We ran r2SCAN shifted to the HSE06 gap on Na6MgO4 (P63mc, No. 186) and found that its refractive index extrapolated to infinite wavelength is 1.62, its electronic dielectric constant is 2.62, its index of refraction at 589 nm is 1.66, its long-wavelength birefringence is 0.015, its optical anisotropy Δn (589 nm) is 0.017 and its Abbe's number is 21. When CH4Co2O7P2 (C2/c, No. 15) is calculated with r2SCAN+rVV10 shifted to the HSE06 gap, the refractive index extrapolated to infinite wavelength is 1.64, the electronic dielectric constant is 2.69, the index of refraction at 589 nm is 1.65, the long-wavelength birefringence is 0.009, the optical anisotropy Δn (589 nm) is 0.011 and the Abbe's number is 64. We ran r2SCAN shifted to the HSE06 gap on magnesia (Pm-3m, No. 221) and found that its refractive index extrapolated to infinite wavelength is 1.80, its electronic dielectric constant is 3.24, its index of refraction at 589 nm is 1.82, its Abbe's number is 49, its direct optical absorption onset E_onset at 1 μm⁻¹ is 5.29 eV and its calculated absorption threshold measured from the band-gap energy is 1.10 eV. Experimentally, MgO (Fm-3m) has a refractive index of 1.735 (at 589 nm) and an electronic permittivity of 3.01. We ran r2SCAN+U shifted to the HSE06 gap on Cs2Fe(SO4)2·2H2O (P-1, No. 2) and found that its refractive index extrapolated to infinite wavelength is 1.59, its electronic dielectric constant is 2.53, its index of refraction at 589 nm is 1.60, its long-wavelength birefringence is 0.025, its optical anisotropy Δn (589 nm) is 0.027 and its Abbe's number is 67.